Task: estimate the PBEsol, Reuss's bound at 300 K result for samarium niobate (SmNbO4) in C2/c.
Answer: Reuss-averaged bulk modulus at 300 K (PBEsol) 133.9 GPa

Q: What does PBEsol, Reuss's bound at 300 K give for LiHg2Cd in Cmcm?
A: The Reuss-averaged bulk modulus at 300 K (PBEsol) is 42 GPa.

Task: estimate the PBEsol, Reuss's bound at 300 K result for Ni3RuAl4 in Im-3m.
Answer: Reuss-averaged bulk modulus at 300 K (PBEsol) 176.3 GPa

Task: estimate the PBEsol, Reuss's bound at 300 K result for BaNdBi6 in Fm-3m.
Answer: Reuss-averaged bulk modulus at 300 K (PBEsol) 49 GPa

Task: estimate the PBEsol, Reuss's bound at 300 K result for Ca3Zn4Ga7 in Immm.
Answer: Reuss-averaged bulk modulus at 300 K (PBEsol) 55.7 GPa

Task: estimate the PBEsol, Reuss's bound at 300 K result for AcPd5P3 in Cmcm.
Answer: Reuss-averaged bulk modulus at 300 K (PBEsol) 142.7 GPa

Q: What does PBEsol, Reuss's bound at 300 K give for YThCTe in R3m?
A: The Reuss-averaged bulk modulus at 300 K (PBEsol) is 96 GPa.

Task: estimate the PBEsol, Reuss's bound at 300 K result for Cu2Al2Si3P7 in C2.
Answer: Reuss-averaged bulk modulus at 300 K (PBEsol) 95.7 GPa

Q: What does PBEsol, Reuss's bound at 300 K give for Ac3TiBi5 in P63/mcm?
A: The Reuss-averaged bulk modulus at 300 K (PBEsol) is 52.6 GPa.

Q: What does PBEsol, Reuss's bound at 300 K give for HoRu2Si2 in I4/mmm?
A: The Reuss-averaged bulk modulus at 300 K (PBEsol) is 162 GPa.

Task: estimate the PBEsol, Reuss's bound at 300 K result for calcium tungstate (CaWO4) in I4_1/a.
Answer: Reuss-averaged bulk modulus at 300 K (PBEsol) 76 GPa
Experiment gives it a bulk modulus of 74 GPa (scheelite, powder, ADXRD in diamond-anvil cell).

Task: estimate the PBEsol, Reuss's bound at 300 K result for MgRhB4 in Cmmm.
Answer: Reuss-averaged bulk modulus at 300 K (PBEsol) 201.4 GPa

Task: estimate the PBEsol, Reuss's bound at 300 K result for barium monosilicide (BaSi) in Cmcm.
Answer: Reuss-averaged bulk modulus at 300 K (PBEsol) 33.4 GPa

Task: estimate the PBEsol, Reuss's bound at 300 K result for YPt4Ge12 in Im-3.
Answer: Reuss-averaged bulk modulus at 300 K (PBEsol) 113 GPa

Q: What does PBEsol, Reuss's bound at 300 K give for ThRhSi3 in I4mm?
A: The Reuss-averaged bulk modulus at 300 K (PBEsol) is 141.1 GPa.

Q: What does PBEsol, Reuss's bound at 300 K give for Lu5NiPb3 in P63/mcm?
A: The Reuss-averaged bulk modulus at 300 K (PBEsol) is 63 GPa.